DFT results

Task: estimate the r2SCAN result for AuO (C2/c).
Answer: lattice parameter along the a axis 13.03 angstrom, b-axis lattice constant 3.833 angstrom and c 5.606 angstrom

Q: What does r2SCAN give for a Ge-on-Si substitution (Ge_Si) in BaRh4Si4 (No. 87) (site fraction 1/12)?
A: The lattice parameter along the a axis is 8.730 angstrom, the c is 4.142 angstrom, the average nearest-neighbor distance at the 6-coordinate dopant site is 2.483 angstrom and the relative change in mean atomic volume is 0.676 %.

Task: estimate the r2SCAN result for In substituting for Tl in Cs2AgTlF6 (Fm-3m) (1 in 4).
Answer: lattice parameter along the a axis 9.132 angstrom, average nearest-neighbor distance at the 6-coordinate dopant site 2.094 angstrom and relative change in mean atomic volume -0.740 %

Q: What does r2SCAN give for Hf3Cr2N5 (No. 139)?
A: The lattice parameter along the a axis is 3.152 angstrom, the c is 21.93 angstrom, the density is 10.82 g cm⁻³, the average nearest-neighbor distance is 2.139 angstrom and the smallest interatomic separation is 2.092 angstrom.

Q: What does r2SCAN give for Cr substituting for Ta in KTaO3 (Pm-3m) (12.5% Cr)?
A: The lattice parameter along the a axis is 3.985 angstrom, the average nearest-neighbor distance at the 6-coordinate dopant site is 1.935 angstrom and the relative change in mean atomic volume is -0.826 %.

Task: estimate the r2SCAN result for stishovite (SiO2) (P42/mnm).
Answer: lattice parameter along the a axis 4.183 angstrom, c 2.673 angstrom, density 4.266 g cm⁻³, average nearest-neighbor distance 1.762 angstrom and mean bond length at the Si site for 6-fold coordination 1.778 angstrom
Experimentally, it has a = 4.179, c = 2.665 Å (powder) and a density of 4.29 g/cm³ (stishovite, quenched, zero pressure).

Task: estimate the PBEsol result for CeIr2Sn2 (No. 67).
Answer: lattice parameter along the a axis 6.201 angstrom, b-axis lattice constant 6.209 angstrom and c 10.89 angstrom

Q: What does r2SCAN give for a Br-on-Se substitution (Br_Se) in HfGeSe (No. 129) (site fraction 1/16)?
A: The lattice parameter along the a axis is 3.710 angstrom, the c is 8.244 angstrom, the average nearest-neighbor distance at the 5-coordinate dopant site is 2.907 angstrom and the relative change in mean atomic volume is 0.402 %.

Q: What does PBEsol give for a Zn-on-Fe substitution (Zn_Fe) (site 2 of 3) in Fe5CoNi4 (No. 123) (10% Zn doping)?
A: The lattice parameter along the a axis is 2.489 angstrom, the c is 17.50 angstrom, the average nearest-neighbor distance at the 12-coordinate dopant site is 2.486 angstrom and the relative change in mean atomic volume is 0.684 %.

Q: What does r2SCAN give for a Zn-on-Ni substitution (Zn_Ni) in NiAl3 (No. 62) (site fraction 1/8)?
A: The lattice parameter along the a axis is 6.561 angstrom, the b-axis lattice constant is 7.389 angstrom, the c is 4.807 angstrom, the average nearest-neighbor distance at the 9-coordinate dopant site is 2.576 angstrom and the relative change in mean atomic volume is 1.713 %.

Task: estimate the r2SCAN result for Sb substituting for Cd in CdZn4SeTe4 (Cm) (1 in 5).
Answer: lattice parameter along the a axis 7.553 angstrom, b-axis lattice constant 21.48 angstrom, c 4.341 angstrom, average nearest-neighbor distance at the 4-coordinate dopant site 2.978 angstrom and relative change in mean atomic volume 0.934 %

Task: estimate the r2SCAN+D3(BJ) result for a Ge-on-C substitution (Ge_C) in AgNCO (No. 11) (site fraction 1/8).
Answer: lattice parameter along the a axis 3.311 angstrom, b-axis lattice constant 6.056 angstrom, c 5.773 angstrom, average nearest-neighbor distance at the 2-coordinate dopant site 1.677 angstrom and relative change in mean atomic volume 1.691 %

Q: What does r2SCAN+D3(BJ) give for an In-on-Ti substitution (In_Ti) in ordered Zr0.5Ti0.5Se2 (No. 10) (site fraction 1/4)?
A: The lattice parameter along the a axis is 6.057 angstrom, the b-axis lattice constant is 3.720 angstrom, the c is 6.406 angstrom, the average nearest-neighbor distance at the 6-coordinate dopant site is 2.750 angstrom and the relative change in mean atomic volume is 1.520 %.

Task: estimate the PBEsol result for U2N2S (No. 164).
Answer: lattice parameter along the a axis 3.741 angstrom and c 6.375 angstrom
Measurements on it find a = 3.818, c = 6.61 Å (Ce2O2S type, neutron diffraction).

Task: estimate the r2SCAN result for CoPdAs6 (No. 12).
Answer: lattice parameter along the a axis 11.86 angstrom, b-axis lattice constant 8.417 angstrom and c 8.452 angstrom

Task: estimate the r2SCAN result for an Ag-on-Au substitution (Ag_Au) in Nb6RuAu (No. 200) (site fraction 1/4).
Answer: lattice parameter along the a axis 5.179 angstrom, average nearest-neighbor distance at the 12-coordinate dopant site 2.910 angstrom and relative change in mean atomic volume 0.011 %